Calculated properties

| formula | space group | system | experiment | functional | result |
|---|---|---|---|---|---|
| SrCd₂Si₂ | P3̄m1 | - | - | r2SCAN | crystal density 4.817 g/cm³; average distance from each atom to its closest neighbor 2.778 Å; lattice parameter a 4.505 Å; cell length c 7.231 Å; ⟨dNN⟩ (Cd site, 4-fold coordination) 2.679 Å |
| alpha-PbO2-type SnO2 | Pbcn | - | SnO2 (P42/mnm): volume = 11.91 Å³/atom (diffraction) | SevenNet-0 (machine-learned potential) | atomic volume 12.4 Å³ per atom |
| MnFe₂Ni₉ | Cmmm | - | - | PBEsol | enthalpy of formation -0.09 eV atom⁻¹ |
| IrPd₃ | P6̄m2 | - | - | SevenNet-l3i5 (machine-learned potential) | atomic volume 15.2 Å³ per atom |
| Sc3GaAlN5 | R3m | - | - | MACE-MPA-0 (machine-learned potential) | lowest zone-center optical phonon frequency (negative if imaginary) 95.52 1/cm |
| TiSiO₄ (titanium orthosilicate) | Pmc2₁ | - | - | rigid-ion Morse (force field) | atomic volume 19.0 Å³ per atom |
| In2Ga2P3As | R3m | -3% uniaxial strain along [0001] | - | PBEsol | calculated minimum direct energy gap 0.237 eV |
| Hf2IrAgSn2 | R3m | +0.8% uniaxial strain along [1-100] | - | LDA | average strain perpendicular to the loading direction -0.230 % |